DFT results

| Formula | Symmetry | lab value | Method | Result |
|---|---|---|---|---|
| CrNi₁₂Al₃ | P4/mmm | - | r2SCAN | single-crystal elastic constant C11 282 GPa; single-crystal elastic constant C12 161 GPa; single-crystal elastic constant C13 162 GPa; single-crystal elastic constant C33 279 GPa; single-crystal elastic constant C44 148 GPa; single-crystal elastic constant C66 148 GPa |
| CsMnP₆O₁₈ | P1̄ | - | r²SCAN+U | spin splitting between the valence band edges 0.17 eV; conduction band edge splitting ΔEc between spin channels 0.27 eV |
| C₄H₁₁B₁₀ClNO₃Re | P1 | - | r²SCAN+rVV10 | boron 2p occupation number per atom 2.2; centroid of the occupied B 2p PDOS (E_VBM = 0) -3.31 eV; carbon 2p occupation number per atom 2.7; centroid of the occupied C 2p PDOS (E_VBM = 0) -5.18 eV; oxygen 2p occupation number per atom 4.2; centroid of the occupied O 2p PDOS (E_VBM = 0) -6.10 eV |
| divanadium trioxide (V₂O₃) | P1̄ | V2O3 (C2/c): band gap 0.6 eV (at an unstated temperature) | r²SCAN+U | calculated band gap 1.19 eV |
| TiF4 | Pnma | density 2.798 g/cm³ (293.7 K) | r²SCAN+rVV10 | modulus of rigidity (G) 20.8 GPa; tensile modulus 51.3 GPa; negative ratio of transverse to axial strain 0.24; mass density 3.07 g cm⁻³; bulk modulus B 21.8 GPa; universal anisotropic index 6.3 |
| ordered Ba₀.₅Sr₀.₅AmO₃ | P2₁/m | - | r2SCAN | ΔHf -3.07 eV atom⁻¹ |
| Hf₄MoPd₃ | P4/mmm | - | r2SCAN | Bader partial charge averaged over Hf sites 1.44 e; Bader partial charge averaged over Mo sites -1.18 e; Bader partial charge averaged over Pd sites -1.52 e |
| TlAg₂MoCl₆ | R3̄ | - | r²SCAN+U+rVV10 | valence-band hole effective mass within the ab plane 4.9 m0; hole effective mass along [001] 11 m0 |
| C₈H₇BaNO₅ | P1̄ | - | r²SCAN + SOC | valence-band spin splitting 0.00 meV; VB spin-splitting coefficient α 0.00 eV Å; SOC-induced conduction-band spin splitting 0.00 meV; conduction-band spin-splitting coefficient α 0.00 eV Å |
| CuVO₃ | Cm | - | r2SCAN | single-crystal elastic constant C44 17.5 GPa; single-crystal elastic constant C55 3.8 GPa; single-crystal elastic constant C66 15.9 GPa; single-crystal elastic constant C15 6.3 GPa; single-crystal elastic constant C25 -5.0 GPa; single-crystal elastic constant C35 0.9 GPa |
| ZrGe2 | Fddd | - | r2SCAN | single-crystal elastic constant C44 63.2 GPa; single-crystal elastic constant C55 86.0 GPa; single-crystal elastic constant C66 90.0 GPa |
| Na2CuP | Cmcm | - | r2SCAN | bulk modulus B 38 GPa |
| TaPd₄Zn₅ | P4/mmm | - | r2SCAN | plasma frequency ωp 5.17 eV; rms Fermi velocity ⟨v_F²⟩^(1/2) 7.00 ×10⁵ m/s; product of resistivity and mean free path 13.6 ×10⁻¹⁶ Ω m²; minimum plasma energy ħω_p 5.01 eV; max. plasma freq. 5.47 eV; electrical resistivity times electron mean free path (ρ·λ) for transport along the best axis 12.4 ×10⁻¹⁶ Ω m² |
| LaY₂In₆ | P6/mmm | - | r2SCAN | modulus of rigidity (G) 30.4 GPa; tensile modulus 78.2 GPa; negative ratio of transverse to axial strain 0.29; mass density 7.09 g cm⁻³; bulk modulus B 60.8 GPa; universal anisotropic index 1.1 |
| ordered Mg₀.₄Zn₀.₆ | Cmce | - | r2SCAN | reflectance at 450 nm 77 %; reflectance at 550 nm 79 %; reflectance at 633 nm 78 %; reflectance at 650 nm 77 % |
| V4O9 | C2/m | - | r²SCAN+U shifted to the HSE06 gap | calculated absorption onset relative to the band gap 0.28 eV; photon energy at which the direct absorption coefficient reaches 10 μm⁻¹ 3.10 eV; α_direct at λ = 589 nm 0.00 per μm; ideal PCE at 0.5 μm absorber thickness (direct transitions only) 9.2 % |